Calculated properties

* Ba2CaB6O12 (space group R-3): HSE06 hybrid DFT calculated band gap 6.83 eV; vs expt.: optical gap = 6.97 eV (single crystal, UV transmission cutoff)
* Y3CuSiS7 (space group P63): HSE06 hybrid DFT calculated band gap 2.75 eV
* La8Sc8SbAsSe20Br2 (space group P1): G0W0 with spin-orbit coupling calculated band gap 2.17 eV
* Na2SeS (space group P-6m2): HSE06 hybrid DFT calculated band gap 1.76 eV
* Ag2ZrSiO5 (space group Pnma): HSEsol calculated band gap 2.82 eV
* S6O17 (space group P1): HSE06 hybrid DFT calculated band gap 5.18 eV
* Bi3O4I (space group Pna21): HSE06 hybrid DFT calculated band gap 3.66 eV
* EuCd7Zn8Te8Se8 (space group R3m): HSE06 hybrid DFT calculated band gap 1.30 eV
* Be2TeSe (space group Pmc21): HSE06 hybrid DFT calculated band gap 3.10 eV
* Pb3NdAlTi3O12 (space group R3c): HSE06 hybrid DFT (remark: 4f levels left out) calculated band gap 2.91 eV
* Ba2PtAu2 (space group Amm2): r2SCAN meta-GGA calculated band gap 0.00 eV
* RhSbSe (space group P213): G0W0 with spin-orbit coupling calculated band gap 1.28 eV
* AgCuCdSiSe4 (space group I-4): HSE06 hybrid DFT calculated band gap 1.69 eV
* AcTa2Ru3 (space group P4/mmm): r2SCAN meta-GGA calculated band gap 0.00 eV
* K4FeSb3S8 (space group P-1): HSE06 hybrid DFT calculated band gap 2.15 eV
* LiLa2CuO2Se2 (space group P4/nmm): HSE06 hybrid DFT calculated band gap 2.73 eV
* LiCaYMg3N4 (space group P3m1): HSE06 hybrid DFT calculated band gap 3.21 eV
* Ca2YAgHg2O6 (space group P21/m): r2SCAN+rVV10 calculated band gap 1.94 eV
* NaTaTe2 (space group P31m): HSE06 hybrid DFT calculated band gap 0.85 eV
* Pt4InSn3 (space group P63/mmc): r2SCAN meta-GGA calculated band gap 0.00 eV
* Cs2Cd3S4 (space group Ibam): G0W0 with spin-orbit coupling calculated band gap 3.52 eV
* Al3AsP2 (space group Imm2): HSE06 hybrid DFT calculated band gap 2.12 eV
* Ba2CrS4 (space group Pnma): HSE06 hybrid DFT calculated band gap 1.50 eV
* Ca26ZrC27Se9 (space group P-6m2): B3LYP calculated band gap 1.56 eV
* NaGdZn6V16O48 (space group C2): r2SCAN meta-GGA calculated band gap 2.59 eV
* AuGaO2 (space group I-4m2): HSE06 hybrid DFT calculated band gap 1.13 eV
* Ag2CuPS4 (space group I-42m): HSE06 hybrid DFT calculated band gap 2.03 eV
* Zn2(N3)N (space group Pna21): DD-RSH-CAM with spin-orbit coupling calculated band gap 4.92 eV
* Nb3AsS3 (space group P63/m): r2SCAN+rVV10 calculated band gap 0.00 eV
* Sr2CrWO8 (space group I-4): r2SCAN meta-GGA calculated band gap 3.00 eV
* Ti2OsIr2Ge2 (space group R3m): DD-RSH-CAM with spin-orbit coupling calculated band gap 0.90 eV
* Li3ThSnAs3 (space group R-3m): HSE06 hybrid DFT calculated band gap 0.18 eV